Simulation summary

At the DFT-PBEsol level, rhombohedral Ca₃SiN₃ in No. 148 shows a formation energy per atom of -1.17 eV atom⁻¹. At the DFT-PBEsol level, rhombohedral Ga₂MnBa₂O₆ in No. 166 shows a formation energy per atom of -2.09 eV atom⁻¹. According to DFT-PBEsol, cubic Pd₄YBa in No. 216 has a formation energy per atom of -0.62 eV atom⁻¹. According to DFT-PBEsol, beta-Cu₃Ti has a formation energy per atom of -0.10 eV atom⁻¹. At the DFT-r2SCAN level, TiFePb in Cmcm (remark: doubtful: it includes the strain energy of another functional's geometry) shows a formation energy per atom of 0.20 eV atom⁻¹. At the r2SCAN+D3(BJ) level, tetragonal CuCaOTe in No. 129 (remark: doubtful: it includes the strain energy of another functional's geometry) shows a formation energy per atom of -1.23 eV atom⁻¹. According to DFT-PBEsol, orthorhombic Sn₂Y in No. 63 has a formation energy per atom of -0.71 eV atom⁻¹. In the lab, it shows a formation enthalpy of -195 kJ/mol (give or take 0.043, at room temperature, by calorimetry). At the optB88-vdW level, orthorhombic Zn₃NiLa₂ in No. 25 shows a formation energy per atom of -0.39 eV atom⁻¹. According to rev-vdW-DF2, trigonal ordered Ti₀.₈Zr₀.₂Se₂ in No. 164 has a formation energy per atom of -1.18 eV atom⁻¹. At the PET-OMat-S (machine-learned potential) level, MoAg2 in Cmcm shows a formation energy per atom of 0.54 eV atom⁻¹. According to PET-OMat-S+D3(BJ) (machine-learned potential), Rb4NaI5 in Immm has a formation energy per atom of -1.69 eV atom⁻¹. According to DFT (LDA), trigonal PtHf₃Se₈ in No. 164 (remark: doubtful: it includes the strain energy of another functional's geometry) has a formation energy per atom of -1.10 eV atom⁻¹. At the DFT-PBEsol level, hexagonal ZnNi₆Mn in No. 187 shows a formation energy per atom of -0.09 eV atom⁻¹. According to DFT-r2SCAN, V2Co4PtGeSi4 in I4mm (remark: doubtful: it includes the strain energy of another functional's geometry) has a formation energy per atom of -0.36 eV atom⁻¹. According to RPA@r2SCAN, monoclinic Ta₂P₃ in No. 12 has a formation energy per atom of -0.61 eV atom⁻¹. At the DFT-PBEsol level, orthorhombic Zn₂AuPd₅Ca₈ in No. 42 (Fmm2 site ordering, fraction of unlike pairs = 50%) shows a formation energy per atom of -0.56 eV atom⁻¹. At the DFT (LDA) level, orthorhombic VIr₂HfO₈ in No. 21 (remark: doubtful: it includes the strain energy of another functional's geometry) shows a formation energy per atom of -2.01 eV atom⁻¹. According to MACE-MPA-0 (machine-learned potential), orthorhombic NiCaGe₂ in No. 63 has a formation energy per atom of -0.55 eV atom⁻¹. At the DFT-PBEsol level, Nb2AlC MAX phase in P63/mmc shows a formation energy per atom of -0.59 eV atom⁻¹. According to BEEF-vdW, tetragonal AlInRh₂Fe₂Ti₂ in No. 115 has a formation energy per atom of -0.54 eV atom⁻¹. At the DFT-HSE06 level, B5P2BiSb2 in R3m (remark: doubtful: it includes the strain energy of another functional's geometry) shows a formation energy per atom of 0.28 eV atom⁻¹. At the BEEF-vdW level, orthorhombic ordered Cs₀.₅Na₂.₅As in No. 71 shows a formation energy per atom of -0.39 eV atom⁻¹. According to DFT-PBEsol, tetragonal GaIn₄Au₃Ba₂ in No. 115 has a formation energy per atom of -0.55 eV atom⁻¹. According to DFT-PBEsol, monoclinic MnSr₂O₃ in No. 15 (remark: not the ground state) has a formation energy per atom of -2.31 eV atom⁻¹. According to DFT-HSE06, Cd2Be5S7 in R3m (remark: doubtful: it includes the strain energy of another functional's geometry) has a formation energy per atom of -0.92 eV atom⁻¹. According to rev-vdW-DF2, mitrofanovite Pt₃Te₄ (remark: doubtful: two programs disagree under rev-vdW-DF2) has a formation energy per atom of -0.35 eV atom⁻¹. According to rVV10, triclinic C₁₀H₈Br₂F₂N₂Pd in No. 2 has a formation energy per atom of -0.27 eV atom⁻¹. At the DFT-r2SCAN level, Cr5Co in Cmmm (remark: doubtful) shows a formation energy per atom of 0.08 eV atom⁻¹. At the DFT-PBEsol level, tetragonal BiTe in No. 123 shows a formation energy per atom of -0.07 eV atom⁻¹. Experiment gives BiTe (P-3m1) a formation enthalpy of -34 kJ/mol (298 K, EMF of concentration cells). At the DFT-r2SCAN level, orthorhombic PbAl₃Zn₆Sr₃Ge₂ in No. 42 shows a formation energy per atom of -0.35 eV atom⁻¹. According to mBEEF, monoclinic C₁₀H₆Al₂F₄N₄ in No. 12 (remark: doubtful: it includes the strain energy of another functional's geometry) has a formation energy per atom of -0.64 eV atom⁻¹. At the DFT-r2SCAN level, orthorhombic SnCuPd₂ in No. 51 shows a formation energy per atom of -0.33 eV atom⁻¹.